DFT results

| formula | symmetry | case | functional | remark | result | expt. |
|---|---|---|---|---|---|---|
| half-Heusler NbCoSb | F-43m | +1.6% biaxial strain in the (001) plane | r2SCAN | doubtful: the average over energy may be far from the value at the Fermi level itself, and can even change the other way | density of states N(E) averaged over approximately EF ± 0.2 eV 1.460 states/eV per atom | - |
| zinc blende mercury selenide | F4̄3m, #216 | - | SCAN | - | cell volume per atom 29.1 Å^3/atom | volume 28.07 Å³/atom (diffraction) |
| trigonal InAlBN₃ | P3m1, #156 | - | GW (G0W0 from PBE) | - | calculated Eg^dir 1.984 eV | - |
| Na2FeO3 | Cmc21 | +1% biaxial strain in the (001) plane | PBEsol | - | largest local spin magnetic moment μ_spin 2.607 μB; strain energy 0.708 meV/atom; half-trace of the in-plane stress tensor (compression negative) 0.921 GPa | - |
| SnSi3Ge4 | Amm2 | +1.2% uniaxial strain along [010] | MACE-MPA-0 (machine-learned potential) | - | strain energy 0.907 meV/atom; σ_uniaxial (tensile > 0) 1.022 GPa | - |
| rock-salt BaSe | Fm-3m | at 1 GPa | PBE | - | effective mass of electrons 0.40 m_0 | - |
| TiSi3C4 | P3m1 | - | LDA | - | effective mass of electrons 0.42 m_0 | - |
| tetragonal Ca₂FeTaO₆ | I4/m, #87 | - | PBE | not the ground state | E_form -2.58 eV per atom | - |